Calculated properties

Within vdW-DF-C09, monoclinic Zn₂CdSSe₂ (space group Cm) is found to have an average volume per atom of 24 Å³ per atom.

monoclinic BiTi₂Sb (space group P2₁) was studied in HSE06, where its average volume per atom equals 20 Å³ per atom.

Within PET-MAD-S 1.6 (machine-learned potential), monoclinic Bi₄AuAgK₄Cs₆ (space group C2/m) is found to have an average volume per atom of 43 Å³ per atom.

rhombohedral Ti₃MgO₆ (space group R3̄) was studied in HSE06, where its average volume per atom equals 11 Å³ per atom.

orthorhombic SnAg₆Au₅ (space group Immm) was studied in r2SCAN, where its average volume per atom equals 18 Å³ per atom.

Cs2PtBi2 (space group Cmcm) was studied in HSE06, where its average volume per atom equals 43 Å³ per atom.

monoclinic Ti₂Ga₂O₇ (space group P2₁/c) was studied in MACE-MPA-0 (machine-learned potential), where its average volume per atom equals 13 Å³ per atom.

orthorhombic Bi₃YLa₃Sb (space group Amm2) was studied in PET-OMat-S (machine-learned potential), where its average volume per atom equals 35 Å³ per atom.

Within HISS, tetragonal PtNi₃La₂Si₄ (space group P4̄m2) is found to have an average volume per atom of 16 Å³ per atom.

orthorhombic TaSi (space group Pnma) was studied in PBEsol, where its average volume per atom equals 15 Å³ per atom.

Within SevenNet-l3i5 (machine-learned potential), orthorhombic In₄ZnMgSi₂N₈ (space group Amm2) is found to have an average volume per atom of 13 Å³ per atom.

Zr5Cu2In (space group I4/mmm) was studied in PBEsol, where its average volume per atom equals 19 Å³ per atom.

Within r2SCAN, tetragonal cesium monouranate (space group I4/mmm) is found to have an average volume per atom of 21 Å³ per atom.

Within r2SCAN, orthorhombic RuNbP (space group Pnma) is found to have an average volume per atom of 14 Å³ per atom.

rutile VO2 (space group P42/mnm) was studied in PBEsol, where its average volume per atom equals 10 Å³ per atom. When VO2 (P42/mnm) is measured, the volume is 9.77 Å³/atom (diffraction).

Within r²SCAN+rVV10, tetragonal BiAu₂Y₂ (space group P4/mbm) is found to have an average volume per atom of 24 Å³ per atom.